optB86b-vdW run on ZrTiGe2O8 (No. 82), -1.2% biaxial strain in the (001) plane (remark: doubtful) finished: hole mass (harmonic mean over directions) = 1.607 m_e
r²SCAN run on ZnO (No. 156), -1.2% uniaxial strain along [11-20] finished: onset of strong absorption (10 per μm) = 3.046 eV, reflectance at 589 nm = 12.50 %, refractive index at 589 nm = 2.037, extinction coefficient at 589 nm = 0.296, refractive index at 193 nm = 2.012, extinction coefficient at 193 nm = 0.400 [observed: unstrained ZnO (P63mc): refractive index 2.029 (at 589 nm)]
HSE run on PbGeAs2 (I-42d), at 2 GPa finished: calculated smallest direct gap = 0.218 eV
HSE12s run on Ni2Co3Pd2 (No. 12) finished: density of states within about 0.2 eV of the Fermi level = 0.307 states/eV per atom, spin polarisation near the Fermi level = -35.73 %, largest spin moment on one atom = 2.556 μB
GGA-PBEsol run on PbCdSe2 (P63mc), -3% uniaxial strain along [11-20] finished: volume = 29.2 Å³ per atom
r²SCAN run on Hf2OF5 (Immm) finished: lattice constant a = 5.344 Å, lattice constant b = 6.271 Å, lattice constant c = 8.079 Å, density = 5.740 g/cm³, mean distance to the nearest neighbour = 2.015 Å
r²SCAN run on TaWSi (No. 189) finished: calculated band gap = 0.00 eV
GGA-PBEsol run on CuBiTe (No. 15) finished: density of states within about 0.4 eV of the Fermi level = 0.400 states/eV per atom, shear modulus (Hill average) = 19.87 GPa, Young's modulus (Hill average) = 51.84 GPa, Poisson's ratio (Hill average) = 0.305, longitudinal speed of sound in a polycrystal = 2.788 km/s, transverse speed of sound in a polycrystal = 1.478 km/s
GGA-PBEsol run on Np2Ni2In (No. 127), +1.2% uniaxial strain along [110] (remark: not the ground state) finished: lattice constant a = 7.067 Å, lattice constant c = 3.693 Å, density = 12.72 g/cm³, mean distance to the nearest neighbour = 2.734 Å, shortest distance from In to its first shell of neighbours = 2.739 Å, longest distance from In to its first shell of neighbours = 2.760 Å
HSE run on TaW3Pt2 (Cmmm) (remark: without LO-TO splitting) finished: highest zone-center phonon frequency = 222 cm⁻¹
revTPSS run on LuTi2FeN (No. 123), at 3 GPa finished: volume = 14.2 Å³ per atom
HSE12s run on Lu4AsTe3 (No. 65), at 1.5 GPa finished: density of states within about 0.2 eV of the Fermi level = 0.339 states/eV per atom
HSEsol run on PdTe (P63mc) (remark: doubtful: it relaxed to a cell whose proportions differ from the given one's by over 8%) finished: volume = 24.0 Å³ per atom [observed: PdTe (P63/mmc): volume 21.17 Å³/atom (diffraction)]
r²SCAN run on Mg3PbSe2Te2 (No. 42) finished: calculated smallest direct gap = 2.216 eV
HSE run on Mg3Nb6O11 (No. 164), +0.75% biaxial strain in the (10-10) plane finished: calculated band gap = 1.19 eV
MACE-MPA-0 (machine-learned potential) run on Fe2CoNi9 (P4/mmm) finished: shear modulus (Hill average) = 104.5 GPa, Young's modulus (Hill average) = 269.4 GPa, elastic constant C11 = 307.8 GPa, elastic constant C12 = 166.8 GPa, elastic constant C13 = 166.2 GPa, elastic constant C33 = 307.1 GPa
B3LYP run on Ba2TiSnO6 (No. 225), -1.5% biaxial strain in the (001) plane finished: calculated smallest direct gap = 5.140 eV
HISS run on Mn2MoN (R3m), -1% biaxial strain in the (11-20) plane finished: largest spin moment on one atom = 3.024 μB
SCAN+rVV10 run on BaSbO3 (No. 12) (remark: doubtful) finished: mean electron effective mass = 0.28 electron masses
TPSS run on Si5C3 (No. 115) (remark: doubtful: it includes the strain energy of another functional's geometry) finished: formation energy = 0.79 eV per atom
MGGAC run on Hf4NiPd7Zn4 (P-43m) finished: density of states within about 0.4 eV of the Fermi level = 0.567 states/eV per atom
r²SCAN run on Cr3C2 (No. 127), +1% biaxial strain in the (110) plane finished: density of states within about 0.2 eV of the Fermi level = 0.887 states/eV per atom, energy relative to the unstrained cell = 2.866 meV/atom, mean in-plane stress, positive in tension = 5.495 GPa
GW (G0W0@r²SCAN) run on Cd2Zn3Se3Te2 (No. 160), at 1 GPa finished: calculated smallest direct gap = 1.025 eV
PET-MAD-S 1.6 (machine-learned potential) run on ZrTa3C2 (No. 12) finished: volume = 14.4 Å³ per atom
HSE run on Mg3Cd2HgSe6 (No. 156), at 2 GPa finished: calculated smallest direct gap = 1.719 eV, hole mass (harmonic mean over directions) = 0.400 m_e
PBEsol+DMFT run on Ni5Co2Sn (I4/mmm), at 10 GPa finished: largest lasting moment of a d shell in the paramagnet = 1.050 μB, largest instantaneous moment of a d shell = 1.673 μB, mass enhancement of the quasiparticles = 2.296
r²SCAN run on β-B2O3 (No. 36) finished: lattice constant a = 7.808 Å, lattice constant b = 4.618 Å, lattice constant c = 4.132 Å, density = 3.103 g/cm³, mean distance to the nearest neighbour = 1.424 Å [observed: a = 7.804 Å (powder X-ray diffraction, on the paper's own axes), density 3.11 g/cm³ (B2O3-II)]
GGA-PBEsol run on CaK2Se2 (P-3m1), +0.8% biaxial strain in the (10-10) plane finished: mean electron effective mass = 0.25 electron masses
GGA-PBEsol run on ZrCoAs (No. 129) finished: density of states within about 0.2 eV of the Fermi level = 0.858 states/eV per atom
r²SCAN run on Heusler NbCo2Al (Fm-3m) finished: density of states within about 0.2 eV of the Fermi level = 0.210 states/eV per atom, mean Fermi velocity = 4.509 10⁵ m/s, spin polarisation near the Fermi level = 99.98 %, largest spin moment on one atom = 1.180 μB [observed: ordered moment 0.67 μB (for Co)]
HSE run on ZrV4Se10 (No. 164) finished: density of states within about 0.4 eV of the Fermi level = 0.283 states/eV per atom, spin polarisation near the Fermi level = 80.29 %, largest spin moment on one atom = 1.340 μB
r²SCAN+rVV10 run on Sn6CO2 (No. 162) finished: volume = 19.9 Å³ per atom